Computed values

GGA-PBEsol run on BiSbSe2Te, 2D form finished: average in-plane Young's modulus of the sheet = 57.62 N/m
GGA-PBEsol run on monoclinic CoGe (space group C2/m, monoclinic), biaxially strained by +1.2% in the (001) plane finished: cell volume per atom = 13.0 Å3/atom
GGA-PBE run on rocksalt PbTe (space group Fm-3m, cubic), uniaxial [111] strain of +0.75% finished: computed electronic band gap = 0.78 eV [observed: unstrained PbTe (cubic, Fm-3m): band gap 0.31 eV (298 K)]
r2SCAN meta-GGA run on ZrSSe, sheet finished: computed electronic band gap = 1.19 eV
GGA-PBE run on ZrSi2O6 (space group C222, orthorhombic), biaxially strained by +1.5% in the (001) plane finished: energy relative to the unstrained structure = 2.213 meV atom⁻¹, mean biaxial stress (tension positive) = 1.467 GPa
GGA-PBE run on KLi2AuO2 (space group I4mm, tetragonal) finished: lattice parameter a = 3.916 Å, cell parameter along the c axis = 11.63 Å, ρ = 5.250 g/cm³, average nearest-neighbor distance ⟨dNN⟩ = 2.123 Å
LDA (VWN) run on Ta2NbMoP4 (space group P3m1), +4.5% biaxial strain in the (0001) plane finished: electronic density of states near the Fermi level (within about 0.2 eV) = 0.290 states/eV per atom
GGA-PBEsol run on WMoO6 (space group P4cc, tetragonal), uniaxial [001] strain of -0.75% (remark: doubtful) finished: electron effective mass m* = 0.24 m0
r2SCAN meta-GGA run on MnSe (space group P63/mmc), +1% uniaxial strain along [0001] finished: computed smallest direct gap = 1.654 eV [observed: MnSe (F-43m): band gap 3.4 eV (film)]
MACE-MPA-0 (machine-learned potential) run on Pt3P2Se2 (space group I2_13, cubic) finished: formation energy per atom = -0.29 eV per atom
GGA-PBE run on AgCu2Sb (space group P3m1, trigonal), uniaxial [11-20] strain of +1.5% finished: mean ε_trans = -0.794 %
GGA-PBEsol run on wurtzite MgTe, +2% biaxial strain parallel to (11-20), zero out-of-plane strain finished: average nearest-neighbor distance ⟨dNN⟩ = 2.821 Å, min. Mg–1NN distance = 2.821 Å, maximum first-shell bond length around magnesium = 2.835 Å
r2SCAN meta-GGA run on HfWN2 (space group P-6m2, hexagonal), at 4 gigapascals finished: electronic density of states near the Fermi level (within about 0.2 eV) = 0.203 states/eV per atom, mean magnitude of the group velocity on the Fermi surface = 2.879 10⁵ m/s
DFT-LDA run on CuZnO2 (space group P-4m2, tetragonal) (remark: without LO-TO splitting) finished: highest-frequency Γ mode without LO–TO splitting = 539 cm⁻¹
MACE-MPA-0 (machine-learned potential) run on La2YTi3O9 (space group P-3m1) finished: frequency of the lowest Γ-point optical mode (negative values denote imaginary frequencies) = -182.8 cm⁻¹
GGA-PBEsol run on fluorite-type PtAl2 finished: electronic density of states near the Fermi level (within about 0.2 eV) = 0.390 states/eV per atom, mean magnitude of the group velocity on the Fermi surface = 10.02 10⁵ m/s, arithmetic mean of the Voigt and Reuss shear moduli = 41.21 GPa, aggregate Young's modulus Y (VRH) = 112.5 GPa, elastic stiffness constant C11 = 184.6 GPa, elastic stiffness constant C12 = 115.2 GPa
PW91 run on Sr2ZrHfO6 (space group I4/m, tetragonal) finished: electron effective mass m* = 0.65 m0
GGA-PBEsol run on InGaAs2 (space group P-4m2), on the lattice of InGaSb2 (remark: doubtful) finished: elastic stiffness constant C44 = 26.44 GPa, Poisson's ratio (Voigt–Reuss–Hill average) = 0.037, longitudinal wave velocity of the polycrystalline aggregate = 3.315 km/s, aggregate shear-wave velocity VS = 2.298 km/s, θD from elastic constants = 235.5 K
GGA-PBE run on CuSn3 (space group C2/m, monoclinic) finished: cell volume per atom = 24.6 Å3/atom
GGA-PBE run on Sr2MnRePb4 (space group I-4m2, tetragonal) finished: formation energy per atom = 0.16 eV per atom
r2SCAN+rVV10 run on diamond-structure Pb (space group Fd-3m, cubic) finished: elastic stiffness constant C44 = 13.72 GPa, Poisson's ratio (Voigt–Reuss–Hill average) = 0.363, longitudinal wave velocity of the polycrystalline aggregate = 2.308 km/s, aggregate shear-wave velocity VS = 1.069 km/s, θD from elastic constants = 104.1 K [observed: Pb (Fm-3m): Poisson's ratio 0.43 (approximate), transverse speed of sound 0.69 km/s (298 K); Pb (fcc, Fm-3m): Debye temperature 105 K; Pb (phase not stated): longitudinal speed of sound 2.16 km/s (bulk (plate) velocity, annealed)]
GGA-PBE run on K3As5O9 (space group P31m, trigonal) finished: electron effective mass m* = 0.67 m0
r2SCAN+SOC run on zinc-blende GaSb (space group F-43m) finished: cell volume per atom = 28.8 Å3/atom
DFT-LDA run on WMoSb2I2 (space group P-6m2, hexagonal) finished: electronic density of states near the Fermi level (within about 0.2 eV) = 0.920 states/eV per atom
GGA-PBEsol run on BaSr2O3 (space group P-3m1, trigonal), uniaxial [0001] strain of -1% finished: cell volume per atom = 18.0 Å3/atom
GGA-PBE run on dhcp Fe (remark: doubtful) finished: electronic density of states near the Fermi level (within about 0.2 eV) = 1.648 states/eV per atom, mean magnitude of the group velocity on the Fermi surface = 2.652 10⁵ m/s
GGA-PBEsol run on α-quartz SiO2 (space group P3221) finished: cell volume per atom = 12.9 Å3/atom [observed: volume 12.56 Å³/atom (298 K, diffraction)]
GGA-PBEsol run on CuCo6 (space group Cmcm, orthorhombic) finished: electronic density of states near the Fermi level (within about 0.4 eV) = 1.078 states/eV per atom, spin polarization near the Fermi level = -66.99 %, maximum atom-resolved spin moment = 1.647 Bohr magnetons
MACE-MPA-0 (machine-learned potential) run on CdSnO3 (space group C2/m) finished: frequency of the lowest Γ-point optical mode (negative values denote imaginary frequencies) = 64.53 cm⁻¹
GGA-PBE run on Cd2Hg2SeTe3 (space group Cm, monoclinic), [100]–[010] shear strain: +3.38% finished: average nearest-neighbor distance ⟨dNN⟩ = 2.791 Å, min. Hg–1NN distance = 2.770 Å, maximum first-shell bond length around mercury = 2.870 Å
GGA-PBEsol run on Zn2HgS3 (space group P3m1, trigonal) finished: cell volume per atom = 21.2 Å3/atom
GGA-PBE run on NbWO4 (space group Cmmm, orthorhombic) finished: lattice parameter a = 7.037 Å, b = 7.101 Å, cell parameter along the c axis = 2.798 Å, ρ = 8.094 g/cm³, average nearest-neighbor distance ⟨dNN⟩ = 2.009 Å, min. Nb–1NN distance = 2.046 Å